LiVPO5 in Pnma by HSE03 => net magnetization 0.12 μB per atom
PtCu5 in Cmmm, no. 65, pressure: 5 GPa by DFT (PBEsol) => length of lattice vector a 3.639 angstrom, b 10.68 angstrom, lattice constant c 3.614 angstrom, calculated density 12.12 g/cm3, average nearest-neighbor distance ⟨dNN⟩ 2.507 angstrom, average of the 12 shortest interatomic distances from the Pt site 2.569 angstrom
ZrPdSi in P63mc by r2SCAN meta-GGA => calculated density 7.310 g/cm3, average nearest-neighbor distance ⟨dNN⟩ 2.587 angstrom, length of lattice vector a 4.222 angstrom, lattice constant c 6.642 angstrom, smallest separation between any palladium atom and another atom 2.516 angstrom
hexagonal Co2Ge in P63/mmc by BEEF-vdW => DOS near EF (about ±0.2 eV) 1.110 states/eV per atom
WMoNi2 in P4/mmm, on the lattice of WMoRu2 by MS2 => DOS near EF (about ±0.2 eV) 1.078 states/eV per atom, average electron speed at the Fermi level 3.358 10⁵ m/s
InSbSTe2 in Imm2, no. 44 by SevenNet-l3i5 (machine-learned potential) (remark: without LO-TO splitting) => maximum zone-center phonon frequency (no LO-TO splitting) 181 cm^-1
C13H6F4O4S in P2_12_12_1, no. 19 by SevenNet-0+D3(BJ) (machine-learned potential) => cell volume per atom 10.9 Å³/atom; vs expt.: volume 10.89 Å³/atom (120 K, diffraction)
PdPt7Sn in Imm2, no. 44 by DFT (PBEsol) => DOS near EF (about ±0.2 eV) 1.026 states/eV per atom
GaAs5Se6Te3 in P3m1, -1.5% biaxial strain in the (0001) plane by evGW0@r²SCAN => calculated minimum direct band gap 0.805 eV
Sc2Se2Te in R3m, no. 160 by rVV10 => lowest zone-center optical phonon frequency (negative if imaginary) 55.94 cm^-1
SnTeSe4 in C2/m by MS2 => calculated energy gap 0.37 eV
AuCuPdSn in Ama2 by r²SCAN+rVV10 => DOS near EF (about ±0.2 eV) 0.359 states/eV per atom